We ran phonons alone in r²SCAN, at 300 K on ThBiSb in I4/mmm and found that its electron MFP at room temperature from r²SCAN is 16.7 nm.
When H6Mg2NiOs in Fm-3m is calculated with a learned potential, which relaxed it where DFT didn't, the MLIP-relaxed volume is 7.87 A^3/atom, the E_form (relaxed and evaluated with an ML potential) is -0.142 eV/atom and the energy above hull after MLIP-only relaxation is 180 meV atom⁻¹.
When Na2O3Sn2 in C2 is calculated with r2SCAN, the volume is 17.5 A^3/atom.
When Ge2K2O7Pb2 in P-3 is calculated with HSE06, the theoretical band gap is 4.13 eV.
We ran r²SCAN+rVV10 on NaMgBO3 in C2/c and found that its ε(0) is 7.7.
When In3Li in I4/mmm is calculated with r2SCAN, the density ρ is 6.34 g/cm^3, the cohesive energy is 2.39 eV/atom and the Fermi-level density of states is 0.33 per eV per atom.
When GaHSnSr in P3m1 is calculated with HSE06, the theoretical band gap is 0.89 eV.
We ran r2SCAN on ScCo2Al in Fm-3m and found that its flat-surface absorptance averaged over the solar spectrum is 48 %, its −ε′/ε″ (633 nm) is 0.00, its reflectance at 633 nm is 51 %, its visible light transmission (VLT) at 10 nm film thickness is 25 %, its ΔR between polarizations at 633 nm is 0 points and its ratio of the two largest principal plasma energies (smaller/larger) is 1.
We ran r²SCAN+rVV10 on LiMgP3Zn3 in Cm and found that its formation energy from the elements is -0.50 eV/atom.
When Br17Li10Sc3Te in P2/m is calculated with r²SCAN, of the electrons alone, at long wavelengths, the refractive index (RI) is 1.894 and the linear birefringence is 0.065.
We ran r2SCAN on Cu2S2Tl in I4/mmm and found that its lowest plasma frequency ω_p along any direction is 1.83 eV, its free-carrier plasma frequency along the direction where it is highest is 3.32 eV, its rms electron velocity at the Fermi level is 3.53 10⁵ m/s, its bulk resistivity times mean free path, ρ_0λ is 21.3 10⁻¹⁶ Ω m², its ρ × λ (best axis) is 16.3 10⁻¹⁶ Ω m² and its product of bulk resistivity and mean free path along the least favourable axis is 54.3 10⁻¹⁶ Ω m².
When F3Lu in Pnma is calculated with r2SCAN, the theoretical band gap is 8.26 eV.
When cubic Laves phase CaPt2 is calculated with isotropic Eliashberg theory in r²SCAN, the superconducting transition temperature from isotropic Eliashberg theory is 0.8 K.
When GaSSi in P-3m1 is calculated with r²SCAN+rVV10, the density ρ is 3.38 g/cm^3 and the cohesive energy is 4.13 eV/atom.
We ran HSE06 on LiBO2 in Cmc21 and found that its theoretical band gap is 9.02 eV. In experiments on LiBO2 (P21/c), the optical gap is 7.56 eV (vacuum-UV transmission cutoff).
We ran vdW-DF-cx on ordered In0.25Ga0.75Se0.25S0.75 in P3m1 and found that its magnetization M is 0.00 μB/atom.